DFT results

| crystal | symmetry | case | experimental value | theory | remark | result |
|---|---|---|---|---|---|---|
| cubic potassium bismuthide | - | - | a = 8.805 Å (powder X-ray diffraction); K3Bi (P63/mmc): density = 2.98 g/cm³ | GGA-PBEsol | - | a-axis lattice constant 8.534 angstrom; mass density 3.486 g cm⁻³; avg. NN distance rNN 3.696 angstrom |
| SrAl2TiO6 | R32, no. 155 | - | - | r²SCAN | - | a-axis lattice constant 5.193 angstrom; cell parameter along the c axis 12.94 angstrom; mass density 4.707 g cm⁻³; avg. NN distance rNN 1.909 angstrom |
| TaVS5 | I4mm, no. 107 | at 4 GPa | - | GGA-PBEsol | - | a-axis lattice constant 6.245 angstrom; cell parameter along the c axis 10.28 angstrom; mass density 3.247 g cm⁻³; avg. NN distance rNN 2.165 angstrom; min. V–1NN distance 2.096 angstrom; first-shell V bond distance (max.) 2.190 angstrom |
| SrGe6N8 | Imm2 | - | - | r²SCAN | - | a-axis lattice constant 8.282 angstrom; unit-cell edge length b 9.705 angstrom; cell parameter along the c axis 5.085 angstrom; mass density 5.163 g cm⁻³; avg. NN distance rNN 1.884 angstrom |
| CdCl2-type cobalt(II) chloride | R-3m, no. 166 | (0001) plane strained biaxially by -1.5% | unstrained CoCl2 (CdCl2 type, R-3m): a = 3.553, c = 17.41 Å (298 K); unstrained CoCl2 (R-3m): density = 3.37 g/cm³ (298 K) | rev-vdW-DF2 | - | a-axis lattice constant 3.425 angstrom; cell parameter along the c axis 17.30 angstrom; mass density 3.680 g cm⁻³; avg. NN distance rNN 2.403 angstrom; min. Cl–1NN distance 2.403 angstrom; first-shell Cl bond distance (max.) 2.403 angstrom |
| Pb2Si3CGe4 | R3m, no. 160 | - | - | GGA-PBEsol | - | a-axis lattice constant 3.928 angstrom; cell parameter along the c axis 50.19 angstrom; mass density 5.951 g cm⁻³; avg. NN distance rNN 2.327 angstrom; min. Ge–1NN distance 2.372 angstrom; first-shell Ge bond distance (max.) 2.632 angstrom |
| CdHgSTe | R3m | at 0.5 GPa | - | GGA-PBEsol | - | a-axis lattice constant 4.352 angstrom; cell parameter along the c axis 21.39 angstrom; mass density 6.711 g cm⁻³; avg. NN distance rNN 2.590 angstrom; min. Hg–1NN distance 2.612 angstrom; first-shell Hg bond distance (max.) 2.798 angstrom |
| AuCuSnBi | P3m1, no. 156 | (11-20) plane strained biaxially by -2% | - | GGA-PBE | - | a-axis lattice constant 4.409 angstrom; cell parameter along the c axis 5.265 angstrom; mass density 10.78 g cm⁻³; avg. NN distance rNN 2.709 angstrom; min. Cu–1NN distance 2.586 angstrom; first-shell Cu bond distance (max.) 2.866 angstrom |
| β-tin(IV) nitride | - | - | Sn3N4 (γ, spinel, Fd-3m): density = 7.42 g/cm³ | GGA-PBE | - | a-axis lattice constant 8.939 angstrom; cell parameter along the c axis 3.471 angstrom; mass density 5.698 g cm⁻³; avg. NN distance rNN 2.051 angstrom; min. Sn–1NN distance 2.048 angstrom; first-shell Sn bond distance (max.) 2.078 angstrom |
| VMnZn6 | P4/mmm, no. 123 | (001) plane strained biaxially by -2.4% | - | GGA-PBEsol | doubtful | a-axis lattice constant 3.682 angstrom; cell parameter along the c axis 7.552 angstrom; mass density 8.081 g cm⁻³; avg. NN distance rNN 2.603 angstrom; min. Mn–1NN distance 2.603 angstrom; first-shell Mn bond distance (max.) 2.617 angstrom |
| BaPbZr2O6 | Pmm2, no. 25 | - | - | GGA-PBEsol | - | a-axis lattice constant 4.171 angstrom; unit-cell edge length b 8.333 angstrom; cell parameter along the c axis 4.203 angstrom; mass density 7.080 g cm⁻³; avg. NN distance rNN 2.183 angstrom |
| Cd2Zn2Se3Te | Cm | -4.5% biaxial strain in the (001) plane | - | r²SCAN | - | a-axis lattice constant 14.93 angstrom; unit-cell edge length b 4.035 angstrom; cell parameter along the c axis 7.550 angstrom; mass density 5.776 g cm⁻³; avg. NN distance rNN 2.514 angstrom; min. Zn–1NN distance 2.439 angstrom |
| TiNbAl2 | P3m1, no. 156 | - | - | GGA-PBE | - | a-axis lattice constant 2.939 angstrom; cell parameter along the c axis 27.52 angstrom; mass density 4.713 g cm⁻³; avg. NN distance rNN 2.832 angstrom |
| ZrNbW2N4 | Pmm2, no. 25 | (001) plane strained biaxially by -1.5% | - | r²SCAN | - | a-axis lattice constant 2.909 angstrom; unit-cell edge length b 5.573 angstrom; cell parameter along the c axis 5.167 angstrom; mass density 12.05 g cm⁻³; avg. NN distance rNN 2.165 angstrom; min. N–1NN distance 2.124 angstrom |
| Al2PSb | P3m1, no. 156 | -0.5% [11-20] uniaxial strain | - | r²SCAN | - | a-axis lattice constant 4.102 angstrom; cell parameter along the c axis 6.792 angstrom; mass density 3.480 g cm⁻³; avg. NN distance rNN 2.454 angstrom; min. Sb–1NN distance 2.588 angstrom; first-shell Sb bond distance (max.) 2.665 angstrom |
| SiGe | R-3m | - | - | GGA-PBEsol | - | a-axis lattice constant 3.929 angstrom; cell parameter along the c axis 19.26 angstrom; mass density 3.898 g cm⁻³; avg. NN distance rNN 2.397 angstrom; min. Ge–1NN distance 2.407 angstrom; first-shell Ge bond distance (max.) 2.427 angstrom |
| SbVTe4 | - | free-standing 2D crystal, uniaxial ΔL/L0 = +3% along the in-plane direction orthogonal to a shortest lattice vector | - | GGA-PBE | - | a-axis lattice constant 3.708 angstrom; unit-cell edge length b 7.546 angstrom; avg. NN distance rNN 2.779 angstrom; thickness between the outermost atoms 3.416 angstrom; min. Te–1NN distance 2.726 angstrom; first-shell Te bond distance (max.) 3.035 angstrom |
| TaZn2 | Cmmm, no. 65 | -1.6% [001] uniaxial strain | - | GGA-PBEsol | - | a-axis lattice constant 3.785 angstrom; unit-cell edge length b 12.13 angstrom; cell parameter along the c axis 3.903 angstrom; mass density 11.55 g cm⁻³; avg. NN distance rNN 2.719 angstrom; min. Ta–1NN distance 2.719 angstrom |
| ScTaPt2Ga2 | Pmc21, no. 26 | - | - | r²SCAN | - | a-axis lattice constant 4.064 angstrom; unit-cell edge length b 7.646 angstrom; cell parameter along the c axis 6.333 angstrom; mass density 12.75 g cm⁻³; avg. NN distance rNN 2.591 angstrom |
| CaTiB4C4 | P4/m | -3% biaxial strain in the (001) plane | - | GGA-PBEsol | - | a-axis lattice constant 5.123 angstrom; cell parameter along the c axis 3.266 angstrom; mass density 3.471 g cm⁻³; avg. NN distance rNN 1.670 angstrom; min. C–1NN distance 1.458 angstrom; first-shell C bond distance (max.) 1.570 angstrom |
| Nb4VC2N3 | Cm, no. 8 | - | - | GGA-PBEsol | - | a-axis lattice constant 10.24 angstrom; unit-cell edge length b 3.085 angstrom; cell parameter along the c axis 7.525 angstrom; mass density 7.829 g cm⁻³; avg. NN distance rNN 2.121 angstrom; conventional unit cell angle β 119.3 deg |
| Ga3B3N5P | P3m1, no. 156 | - | - | PBE+D3(BJ) | - | a-axis lattice constant 2.777 angstrom; cell parameter along the c axis 17.37 angstrom; mass density 4.904 g cm⁻³; avg. NN distance rNN 1.737 angstrom |
| rhombohedral LAO | - | - | a = 3.792 Å (pseudocubic perovskite, single crystal, pseudocubic cell), density = 6.51 g/cm³ (pseudocubic perovskite, single crystal, 298 K) | LDA | - | a-axis lattice constant 5.309 angstrom; cell parameter along the c axis 12.95 angstrom; mass density 6.741 g cm⁻³; avg. NN distance rNN 2.002 angstrom; min. Al–1NN distance 1.882 angstrom; first-shell Al bond distance (max.) 1.882 angstrom |
| V4Ni4Si5P2 | I4/mmm | - | - | GGA-PBE | - | a-axis lattice constant 12.28 angstrom; cell parameter along the c axis 4.873 angstrom |